Calculated properties

- VBrCl [Cm], at 0.5 GPa: PBE+D3(BJ) calculated energy gap 1.24 eV
- MoWS$_{2}$Se$_{2}$ [P$\bar{6}$m2], [1$\bar{1}$00] axis strained uniaxially by -1%: GFN1-xTB (tight binding) (remark: doubtful: it relaxed to a cell whose proportions differ from the given one's by over 8%) calculated energy gap 0.56 eV; vs measured: MoWS2Se2 (alloy, P63/mmc): optical gap = 1.74 eV (nanostructure, UV-Vis absorbance)
- wurtzite ZnO [P6$_{3}$mc], [11$\bar{2}$0] axis strained uniaxially by -1%: WC calculated energy gap 0.57 eV; vs measured: unstrained ZnO (adamantine, P63mc): band gap = 3.3 eV (300 K)
- GaAlN$_{2}$ (gallium aluminum nitride) [P3m1]: DFT-PBEsol calculated energy gap 2.82 eV
- AuIn [Cmmm]: DFT-PBE calculated energy gap 0.00 eV; vs measured: AuIn (phase not stated): band gap = 0 eV (a metal, no gap)
- GaIn$_{5}$As$_{5}$Sb [P3m1]: DFT-HSE06 calculated energy gap 0.00 eV
- Zr$_{3}$WSi$_{2}$Ge$_{2}$ [Pm]: DFT-PBEsol calculated energy gap 0.00 eV
- NaC (sodium carbide) [I4$_{1}$/acd]: HSE06@PBE calculated energy gap 4.61 eV
- Sn$_{3}$GeO$_{8}$ [P2]: DFT-PBE calculated energy gap 0.54 eV
- GdPt$_{4}$In intermetallic [F$\bar{4}$3m], -0.75% isotropic strain within the (001) plane: DFT-PBEsol calculated energy gap 0.00 eV
- CsCl-type RuSi [Pm-3m]: DFT-r2SCAN calculated energy gap 0.00 eV; vs measured: RuSi (P213): band gap = 0.31 eV (activated resistivity)
- MnPd$_{2}$Sb (manganese palladium antimonide) [P4/mmm], P4/mmm-ordered, unlike-pair fraction 33%: DFT-PBE calculated energy gap 0.00 eV
- NbMoO$_{5}$ (niobium molybdenum oxide) [Amm2], [001] axis strained uniaxially by -1.5%: DFT-PBE calculated energy gap 0.00 eV
- KLiBi$_{2}$O$_{6}$ (potassium lithium bismuth oxide) [R32]: PBE0@PBE calculated energy gap 1.51 eV
- InGaS$_{2}$ (indium gallium sulfide), free-standing 2D crystal: HSE06@PBE calculated energy gap 2.96 eV
- Hf$_{2}$S$_{3}$Se [P3m1], +3% isotropic strain within the (0001) plane: DFT-PBE calculated energy gap 0.92 eV